ZrTi7N8 (No. 225) / r2SCAN / shear modulus G: 189 GPa / Young's modulus of elasticity: 465 GPa
wurtzite CdS / HSE06 with spin-orbit coupling / Eg (HSE06+SOC): 2.21 eV / ΔSO (HSE06+SOC): 0.066 eV / spin splitting at the top of the valence band with the HSE06 hybrid functional: 0.000 meV / linear spin-splitting coefficient at the valence band maximum (HSE06): 0.00 eV Å / proportion of Rashba-type spin texture at the VB edge calculated with HSE06: 0.00 % / spin splitting at the bottom of the conduction band with the HSE06 hybrid functional: 0.000 meV [experimental value: band gap 2.45 eV (298 K)]
BaSn3O7 (P-62c) / HSE06 / ΔEf: -1.7 eV atom⁻¹
Co7ZnSi16 (No. 225) / r2SCAN / ΔEf: -0.3 eV atom⁻¹
HfRhSn (P-62m), (10-11) surface / r2SCAN / surface formation energy: 1.5 J/m2
Cr15Ta16MoO88 (No. 160) / r²SCAN+rVV10 / theoretical density: 5.09 g/cm3 / ΔE vs. competing phases: 1 meV atom⁻¹ / atomization energy per atom: 6.11 eV atom⁻¹
Tm2S3 (No. 11), Ca replacing Tm (Ca_Tm) / r²SCAN, against HSE06's band edges (remark: 4f levels left out) / distance of the deepest charge transition level from the closer band edge: 0.21 eV / acceptor level above the VBM: 0.21 eV
low-temperature LaIr2Si2 / PBEsol / volume: 17 Å³/atom [experimental value: volume 17.18 Å³/atom (diffraction)]
Tl3ErSe3 (No. 148) / r2SCAN / volume: 32 Å³/atom
NbSe2 (No. 187) / r²SCAN+D4 / layer exfoliation energy: 17.8 meV/Å^2 / exfoliation energy per unit area without the van der Waals term: 5.21 meV/Å^2
Ba3(AsO4)2 (R-3m) / r2SCAN / ΔEf: -2.5 eV atom⁻¹ [experimental value: formation enthalpy -3421.7 kJ/mol (298.15 K)]
Tb2Ir2Si (C2/c) / r2SCAN / ΔEf: -1.1 eV atom⁻¹
Ba3GaN (No. 62) / r2SCAN / ΔEf: -0.4 eV atom⁻¹
Ag3BiO3 (No. 80) / r2SCAN / total magnetic moment per atom: 0.0 Bohr magnetons per atom
Zr3N4 (Cmcm) / r2SCAN / total magnetic moment per atom: 0.0 Bohr magnetons per atom
Mg2GeO4 (Imma) / r²SCAN+rVV10 / theoretical density: 4.32 g/cm3 / ΔE vs. competing phases: 9 meV atom⁻¹ / atomization energy per atom: 5.34 eV atom⁻¹ [experimental value: Mg2GeO4 (orthorhombic, Pnma): density 4.02 g/cm³]
NiGa15Si8Te8 (No. 5) / r²SCAN+rVV10 / total magnetic moment per atom: 0.0 Bohr magnetons per atom
LiIn2AsTe2 (No. 9), ISPIN = 1 / r2SCAN / ΔEf: -0.6 eV atom⁻¹
Ta7Mo5 (No. 65) / r2SCAN / shear modulus G: 74 GPa / Young's modulus of elasticity: 201 GPa
β-LiAsSe2(010) surface / the study of adsorption in HSE06 (starting from r²SCAN+rVV10's structures) (remark: at this coverage) / E_ads(H) from HSE06: 1.03 eV
ScGaO3 (No. 12) / r2SCAN / minimum directional electron effective mass: 0.42 m0 / electron effective mass in the heaviest direction: 0.62 m0 / CB to CB+1 separation ΔE at the CBM k-point: 0.55 eV / minimum CB to CB+1 separation ΔE_min around the CBM: 0.47 eV / energy of the lowest opposite-spin conduction state above the conduction band minimum: 0.00 eV / effective hole mass mh* along the direction of smallest mass: 1.44 m0
Ra4In6O13 (No. 45) / HSE06 / n-type Fermi surface complexity factor Nv*K* from HSE06: 1 / HSE06 conduction-band effective mass in the light-mass direction: 0.25 m0 / me* (HSE06, heaviest direction): 0.26 m0 / smallest HSE06 direct gap between the first and second conduction bands near the band edge: 1.73 eV / assured electron complexity factor (HSE06): 1 / assured HSE06 electron DOS effective mass: 0.25 m0
Pr2H4Te (No. 166) / r2SCAN (remark: 4f moments left out) / total magnetic moment per atom: 0.0 Bohr magnetons per atom
Hg3ZnS4 (No. 215) / r2SCAN / total magnetic moment per atom: 0.0 Bohr magnetons per atom